{"compound": "calcium platinum germanide CaPtGe", "space_group": "Imm2", "system": "at 4.5 GPa", "method": "SevenNet-0 (machine-learned potential)", "volume [Å³ per atom]": 19.4, "experiment": "CaPtGe (Pnma) at ambient pressure: volume 19.59 Å³/atom (diffraction)"}
{"compound": "intermetallic Ti4AuAg", "space_group": "P4/mmm", "method": "EAM (force field)", "remark": "doubtful: it relaxed to a cell whose proportions differ from the given one's by over 8%", "volume [Å³ per atom]": 18.0}
{"compound": "Al2Se2Te", "space_group": "I41md", "system": "at 8 GPa", "method": "vdW-DF-cx", "volume [Å³ per atom]": 23.3}
{"compound": "yttrium hafnium boride YHfB4", "space_group": "P6/mmm", "method": "DFT-LDA", "density of states within about 0.2 eV of the Fermi level [states/eV per atom]": 0.221}
{"compound": "intermetallic ScMnRhPt", "space_group": "F-43m", "method": "HISS", "lowest optical phonon at the zone centre (negative if imaginary) [cm⁻¹]": 149.3}
{"compound": "strontium magnesium silicide SrMgSi3", "space_group": "I-4m2", "system": "lattice parameters set to SrMgAl3 values", "method": "AM05+SOC", "density of states within about 0.2 eV of the Fermi level [states/eV per atom]": 0.312}
{"compound": "intermetallic AgCu4In", "space_group": "F-43m", "method": "GGA-PBEsol", "resistivity at 300 K [μΩ cm]": 7.9}
{"compound": "InGa3P2Sb2", "space_group": "P-4m2", "method": "r2SCAN meta-GGA", "density [g/cm³]": 5.095, "mean distance to the nearest neighbour [Å]": 2.520, "lattice constant a [Å]": 4.157, "lattice constant c [Å]": 11.87, "mean distance from the Sb site to its 4 nearest neighbours [Å]": 2.683}
{"compound": "titanium telluride Ti3Te2", "space_group": "I4/mmm", "system": "lattice parameters set to Hf3Te2 values", "method": "HSE06+D3(BJ)", "calculated band gap [eV]": 0.00}
{"compound": "Hg4CdSTe4", "space_group": "Imm2", "method": "r2SCAN meta-GGA", "density [g/cm³]": 7.259, "mean distance to the nearest neighbour [Å]": 2.766, "lattice constant a [Å]": 4.568, "lattice constant b [Å]": 4.573, "lattice constant c [Å]": 31.91, "mean distance from the Cd site to its 4 nearest neighbours [Å]": 2.715}
{"compound": "titanium molybdenum gallium carbide TiMo3Ga2C2", "space_group": "P3m1", "method": "r2SCAN meta-GGA", "volume [Å³ per atom]": 13.2}
{"compound": "Er3Sb2Te", "space_group": "P-3m1", "method": "GGA-PBEsol", "density of states within about 0.2 eV of the Fermi level [states/eV per atom]": 3.627, "spin polarisation near the Fermi level [%]": -95.51, "largest spin moment on one atom [μB]": 2.607}